{"formula": "monoclinic Ba2Ge3O8", "sg": "C2/m, #12", "xc": "r2SCANh", "electronic permittivity": 3.46, "lowest optical vibration at Γ [cm⁻¹]": -86, "highest vibration at Γ, with the longitudinal shift [cm⁻¹]": 749}
{"formula": "orthorhombic BiMn2O5", "sg": "Pbam, #55", "xc": "r2SCAN with the gap of HSE06, with independent particles", "film's extinction coefficient k at 248 nm": 1.10, "film's refractive index n at 248 nm": 2.89}
{"formula": "Y9U5O28", "sg": "P-1", "xc": "HSE06 hybrid DFT", "calculated band gap [eV]": 2.42}
{"formula": "cubic Ca3BiP", "sg": "Pm-3m, #221", "xc": "HSE06 hybrid DFT", "net magnetic moment [μB/atom]": 0.00}
{"formula": "Mo2SeS3", "sg": "P21/m", "xc": "evGW0 from r2SCAN", "least direct gap by evGW0 [eV]": 1.84}
{"formula": "hexagonal RuZn5", "sg": "P-62m, #189", "xc": "r2SCAN meta-GGA", "density [g/cm³]": 8.66, "energy above competing phases [meV/atom]": 123, "cohesive energy [eV/atom]": 2.32, "states at Fermi level [per eV per atom]": 0.39}
{"formula": "rhombohedral ordered ZnTe0.5Se0.5", "sg": "R3m, #160", "xc": "r2SCAN+rVV10", "lattice thermal conductivity along a at 300 K by the Boltzmann equation in r2SCAN [W/(m K)]": 12.24, "lattice thermal conductivity along b at 300 K by the Boltzmann equation in r2SCAN [W/(m K)]": 12.24, "lattice thermal conductivity along c at 300 K by the Boltzmann equation in r2SCAN [W/(m K)]": 11.53, "free path beyond which half of the heat is carried at 300 K by the Boltzmann equation in r2SCAN [nm]": 101.0, "mean lattice thermal conductivity with one isotope of each element at 300 K by the Boltzmann equation in r2SCAN [W/(m K)]": 12.53, "share of the heat-carrying phonons' scattering that is by four-phonon collisions at 300 K by the Boltzmann equation in r2SCAN [%]": 18.0}
{"formula": "Cr8O21", "sg": "P-1", "xc": "HSE06 hybrid DFT", "calculated band gap [eV]": 2.49}
{"formula": "Ca2MnIr3", "sg": "R-3m", "xc": "r2SCAN meta-GGA", "bulk modulus [GPa]": 137}
{"formula": "monoclinic ScSbS3", "sg": "P2_1/m, #11", "xc": "HSE06+D3", "calculated least direct gap [eV]": 1.53, "density [g/cm³]": 3.96, "energy above competing phases [meV/atom]": 50}
{"formula": "cubic SrTl7", "sg": "Fm-3m, #225", "xc": "r2SCAN meta-GGA", "calculated band gap [eV]": 0.00}
{"formula": "monoclinic Ba2Ni(OH)6", "sg": "P2_1/c, #14", "xc": "r2SCAN+U", "lowest optical vibration at Γ [cm⁻¹]": 63}
{"formula": "matlockite-type BiOI", "xc": "G0W0 with spin-orbit coupling", "calculated band gap [eV]": 2.31, "experiment": "band gap 1.74 eV (matlockite, indirect)"}
{"formula": "rhombohedral SbSiTe3", "sg": "R-3, #148", "xc": "AMSET without the carriers' screening of phonons (r2SCAN's bands fitted to HSE06's, with spin-orbit coupling)", "ratio of the best axis's peak power factor with electrons at 300 K by AMSET to the worst axis's at that doping": 6.7, "peak power factor with electrons at 300 K by AMSET along the best axis [μW/(cm K²)]": 6.1, "conductivity with 10¹⁹ electrons per cm³ at 300 K by AMSET [S/cm]": 380, "mobility with 10¹⁹ electrons per cm³ at 300 K by AMSET [cm²/(V s)]": 237}
{"formula": "C15 YPt2", "xc": "r2SCAN meta-GGA", "volume [Å³/atom]": 18.6, "experiment": "volume 18.12 Å³/atom (diffraction)"}
{"formula": "RbCrV2O7", "sg": "P2/c", "xc": "r2SCAN+U", "density [g/cm³]": 4.23, "energy above competing phases [meV/atom]": 4}